| Formula | Space group | Case | Functional | Remark | Result | experiment |
|---|---|---|---|---|---|---|
| KBe2BO3F2 | No. 155 | Cl_F center, 1 in 8 | HSE06@PBE | - | theoretical widest gap near the Fermi level 7.343 eV; theoretical gap between filled and empty levels 7.343 eV | undoped KBe2BO3F2 (R32): optical gap 8.45 eV (UV absorption edge) |
| GaAlAs2 | - | (11-20) film, about 8 Å thick ({110} on the underlying cubic axes), with Sb for the outermost As | PBEsol | - | ionization energy 4.58 eV | - |
| YPtSb | No. 216 | - | r2SCAN | - | volume 23.8 Å³ per atom | volume 23.05 Å³/atom (diffraction) |
| InAl2Ga3N6 | No. 6 | - | PBE | - | electron effective mass 0.17 electron masses | - |
| Fe4Co | - | (100) film, about 11 Å thick ({211} on the underlying cubic axes), with Mn for the outermost Fe | PBEsol | - | density of states within about 0.2 eV of the Fermi level 0.930 states/eV per atom; spin polarisation near the Fermi level 2.27 %; largest spin moment on one atom 3.146 μB | - |
| Ga2NAs | No. 31 | (100) facet, 7.1 Å film | r2SCAN+rVV10 | doubtful: it includes the strain energy of another functional's geometry | surface energy 0.82 J/m² | - |
| Rb2PtI6 | No. 225 | Cu_i⁰ center, 36-atom cell | PBEsol | - | largest shift of a host atom 0.091 Å | - |
| ordered Hf0.8Zr0.2N | No. 87 | - | r2SCAN+rVV10 | - | density of states within about 0.4 eV of the Fermi level 0.298 states/eV per atom | - |
| ordered RbCl0.5Br0.5 | No. 123 | (110) facet, 11.6 Å film | PW91 | - | electron affinity 1.64 eV | - |
| Ga3AlP2As2 | No. 8 | (010) facet, 9.9 Å film | PBE | - | mean distance to the nearest neighbour 2.391 Å; distance between the film's outermost nuclei 8.608 Å; shortest distance between two atoms 2.342 Å | - |
| 2H-WS2 | P63/mmc | under +3% of biaxial strain in the (0001) plane | PBE+D3(BJ) | - | lattice constant a 3.248 Å; lattice constant c 12.01 Å | unstrained WS2 (tungstenite, P63/mmc): a = 3.18 Å |
| TaS2 | - | sheet | LDA | - | density of states within about 0.4 eV of the Fermi level 0.431 states/eV per atom | - |
| CsI3 | Pnma | (001) surface, 10.1 Å film | PBE | doubtful: it includes the strain energy of another functional's geometry | surface energy 0.06 J/m² | - |
| HfMo2S6 | - | sheet | PBEsol | - | work function 5.52 eV | - |
| stishovite (SiO2) | P42/mnm | (110) surface, 14.7 Å film | LDA | - | mean distance to the nearest neighbour 1.734 Å; distance between the film's outermost nuclei 14.16 Å; shortest distance between two atoms 1.666 Å | - |
| K2OsBr6 | Fm-3m | neutral Os vacancy, 36-atom cell, from the pure elements | r2SCAN+rVV10 | doubtful: it includes the strain energy of another functional's geometry | formation energy 3.36 eV | - |
| ZrTi2Si3O12 | No. 1 | - | r2SCAN | - | theoretical band gap 4.48 eV | - |
| pyrite-type MgF2 | - | - | r2SCAN | - | lattice constant a 4.918 Å; density 3.479 g/cm³; mean distance to the nearest neighbour 2.009 Å; shortest distance between two atoms 2.009 Å | MgF2 (tetragonal, P42/mnm): density 3.13 g/cm³ |
| NaCuCl2 | No. 156 | (11-20) facet, 8.1 Å film | PBE | - | mean distance to the nearest neighbour 2.360 Å; distance between the film's outermost nuclei 6.773 Å; shortest distance between two atoms 2.243 Å | - |
| MgCdHgTe3 | Imm2 | neutral Hg vacancy, 30-atom cell, from the pure elements | PBEsol | - | formation energy 2.05 eV | - |
| Hf5TiN6 | No. 123 | - | LDA | - | density of states within about 0.4 eV of the Fermi level 0.323 states/eV per atom | - |
| white tin (Sn) | - | (001) facet, 4.0 Å film | LDA (VWN) | doubtful | density of states within about 0.2 eV of the Fermi level 0.656 states/eV per atom | - |
| Pt4O4Se3S | No. 156 | - | vdW-DF-cx | - | volume 14.7 Å³ per atom | - |
| rock-salt HfN | No. 225 | - | LDA | - | density of states within about 0.2 eV of the Fermi level 0.295 states/eV per atom; mean Fermi velocity 11.16 10⁵ m/s | - |
| BiSbTe3 | R3m | sheet, 1 layer | HSE06@PBE | doubtful | ionization energy 5.31 eV | - |
| C14 TaCr2 | - | Va_Cr⁰ center (site 1 of 2), 36-atom cell | PBEsol | - | mean outward shift of the defect site's first shell of neighbours -0.077 Å; largest shift of a host atom 0.101 Å | - |
| W2MoSi6 | No. 69 | C_i⁰ center, 27-atom cell | PBE | - | largest shift of a host atom 0.238 Å | - |
| Nb6AlAu | No. 200 | - | PBE | doubtful | density of states within about 0.4 eV of the Fermi level 1.284 states/eV per atom | - |
| β-PbO | - | - | HSE06+D3(BJ) | - | theoretical smallest direct gap 3.234 eV | PbO (P4/nmm): smallest direct gap 2.84 eV (300 K, optical absorption) |
| ordered In0.5Ga0.5 | No. 221 | (110) facet, 15.0 Å film | r2SCAN | - | surface energy 0.31 J/m² | - |
| PtSb2 | P-3m1 | (10-10) surface, 10.4 Å film | r2SCAN | - | work function 4.57 eV | - |
| In2SeS | R3m | - | PBE0 | doubtful: it includes the strain energy of another functional's geometry | energy of mixing from InSe and InS in the R3m structure 7.566 meV/atom | - |